Simulation summary

| crystal | space group | system | theory | remark | result | lab value |
|---|---|---|---|---|---|---|
| BaPdP2 | Cmcm | - | PET-MAD-S 1.6 (machine-learned potential) | without LO-TO splitting | highest optical phonon frequency at Γ 274 cm-1 | - |
| monoclinic C₆H₁₁Cl₃O₂ | P2₁/c | at p = 4 GPa | r2SCAN+D3(BJ) | - | volume per atom 8.4 Å3/atom | C6H11Cl3O2 (P21/c) at ambient pressure: volume 11.32 Å³/atom (223 K, diffraction) |
| tetragonal SnLi₄S₄ | I-42m | - | DFT (PBEsol) | - | ρ_calc 2.413 g/cm³; average distance from each atom to its closest neighbor 2.432 Å; unit cell dimension a 6.039 Å; c-axis length 10.37 Å; average Sn-site bond length (4 nearest neighbors) 2.372 Å | SnLi4S4 (orthorhombic, Pnma): density 2.552 g/cm³ (X-ray density) |
| MoVS3Se | Pm | - | BEEF-vdW | doubtful: it includes the strain energy of another functional's geometry | ΔEf -0.72 eV/atom | - |
| trigonal V₃SnS₅Te₃ | P3m1 | - | rev-vdW-DF2 | - | volume per atom 21.3 Å3/atom | - |
| orthorhombic SnCdSSe | Pmm2 | - | OFR2 | - | D(E) averaged from about 0.2 eV below to about 0.2 eV above EF 0.218 states/eV per atom | - |
| AlPSSe3 | P1 | - | MACE-MPA-0+D3(BJ) (machine-learned potential) | - | B0 27 GPa | - |
| monoclinic Mn₂CaCs₂Te₄ | C2/m | biaxial ε∥ = +2.4%, (010) plane | HSE06 hybrid DFT | - | magnetic moment 0.00 Bohr magnetons per atom | - |
| monoclinic IrCo₃Ge₄ | C2/m | - | MACE-MPA-0 (machine-learned potential) | - | volume per atom 13.9 Å3/atom | - |
| trigonal UCu₂F₆ | P321 | - | HSE06 hybrid DFT | - | maximum atom-resolved spin moment 1.693 μ_B | - |
| trigonal Sn₂As₂Te₅ | P3m1 | 36% unlike-species pairs, P3m1 ordering | rev-vdW-DF2 | - | ΔEf -0.13 eV/atom | - |
| monoclinic Hg₆PbZnSe₈ | Pm | - | r2SCAN meta-GGA | - | optical absorption threshold at 10 per micron 1.726 eV; optical reflectivity at a wavelength of 589 nm 30.42 %; refractive index at 589 nm 3.218; extinction coefficient k at 589 nm 0.841; refractive index at 193 nm 1.996; extinction coefficient k at 193 nm 1.636 | - |
| hexagonal GaSn₂Ti₃Zr₃ | P-62m | - | HSE06 hybrid DFT | - | ΔEf -0.55 eV/atom | - |
| Na2LaScTe4 | P2/m | - | PET-OMat-S (machine-learned potential) | - | wavenumber of the lowest-lying optical phonon at the Brillouin zone centre (negative if imaginary) 46.77 cm-1 | - |
| trigonal ZrTi₂Se₅Te | P3m1 | biaxial ε∥ = +3%, (0001) plane | rev-vdW-DF2 | doubtful: the average over energy may be far from the value at the Fermi level itself, and can even change the other way | D(E) averaged from about 0.2 eV below to about 0.2 eV above EF 0.312 states/eV per atom | - |
| BeCd2SSe2 | Cm | - | r2SCAN meta-GGA | - | speed of sound (shear waves, polycrystal) 2.170 km s⁻¹; ΘD (elastic) 253.7 K | - |
| tetragonal Ag₃Ni₄W | I4/mmm | cell parameters taken from WPt₄Ag₃ | HSEsol | - | computed band gap 0.00 eV | - |
| tetragonal AgPt₆Sc | P4/mmm | biaxial ε∥ = +1.6%, (001) plane | DFT-LDA | - | volume per atom 15.2 Å3/atom | - |
| cubic AuCoRu₆ | Pm-3 | - | r2SCAN meta-GGA | - | volume per atom 14.1 Å3/atom | - |
| monoclinic GaCd₂LiSe₃S | Cc | - | AM05 | doubtful: it includes the strain energy of another functional's geometry | energy measured from that of the Cm ordering with an unlike-pair fraction of 67% 38.55 meV/atom | - |
| rhombohedral LiSbO₃ | R-3c | - | SevenNet-l3i5 (machine-learned potential) | - | volume per atom 10.8 Å3/atom | LiSbO3 (Pnna): volume 10.78 Å³/atom (diffraction) |
| tetragonal CS₂ | P4₂/mnm | - | DFT-LDA | - | volume per atom 22.5 Å3/atom | - |
| Rh8Au | I4/mmm | -2% biaxial strain in the (001) plane | r2SCAN meta-GGA | doubtful | strain energy 15.12 meV/atom | - |
| rhombohedral Cr₃Nb₃Ge₂ | R32 | - | r2SCAN meta-GGA | - | computed band gap 0.00 eV | - |
| MnCo3Al2 | P-3m1 | +3% uniaxial strain along [0001] | DFT (PBEsol) | - | ⟨ε⊥⟩ -0.560 % | - |
| orthorhombic CdCa₂Sb₂ | Cmc2₁ | - | DFT-LDA | doubtful: it includes the strain energy of another functional's geometry | ΔEf -0.83 eV/atom | - |
| orthorhombic Pt₃Cu₂IrMo₂ | Pmm2 | - | PET-OMat-S (machine-learned potential) | without LO-TO splitting | highest optical phonon frequency at Γ 226 cm-1 | - |
| trigonal HgGeTeO₆ | P312 | - | SCAN | - | volume per atom 12.4 Å3/atom | - |
| orthorhombic Zn₃SeTe₂ | C222 | biaxial ε∥ = -0.75%, (001) plane | Stillinger-Weber (force field) | doubtful: it relaxed to a cell whose proportions differ from the given one's by over 8% | volume per atom 24.7 Å3/atom | - |
| fcc Ti | - | - | EAM (force field) | - | volume per atom 17.9 Å3/atom | Ti (P63/mmc): volume 17.66 Å³/atom (diffraction) |
| monoclinic MnAg₂MgO₄ | P2/m | biaxial ε∥ = -2.25%, (001) plane | PBEsol+SOC | - | maximum atom-resolved spin moment 2.702 μ_B; maximum absolute local orbital moment 0.018 μ_B | - |
| rhombohedral NdKO₂ | R-3m | biaxial ε∥ = +1%, (10-10) plane | MACE-MPA-0 (machine-learned potential) | - | volume per atom 18.7 Å3/atom | - |